First-principles data

Crystal	Symmetry	Method	Volume per atom [Å^3/atom]	expt.
SrO₂	Immm	optB88-vdW	15.4	SrO2 (I4/mmm): volume 13.76 Å³/atom (diffraction)
Sc5In	P-62m	r²SCAN	23.9	-